- tetragonal thallium indium telluride: DFT-HSE06 average volume per atom 34.0 Å³/atom [expt.: volume = 32.28 Å³/atom (diffraction)]
- SbAsCl2F6 (Pmmn): r2SCAN+D4 average volume per atom 18.7 Å³/atom
- CaIr4CdB4 (F222): DFT-r2SCAN average volume per atom 14.3 Å³/atom
- TiTa4SiC4 (P6_3mc), no spin: DFT-PBE average volume per atom 12.1 Å³/atom